Calculated properties

When TaCl5 (space group C2/m) is calculated with RPBE (remark: it relaxed far from the starting structure), the atomic volume is 42.4 Å³ per atom. In experiments on it, the volume is 26.38 Å³/atom (193 K, diffraction).
We ran PBE on CuInTe2 (space group I-42d) and found that its atomic volume is 31.3 Å³ per atom. In experiments on it, the volume is 29.33 Å³/atom (diffraction).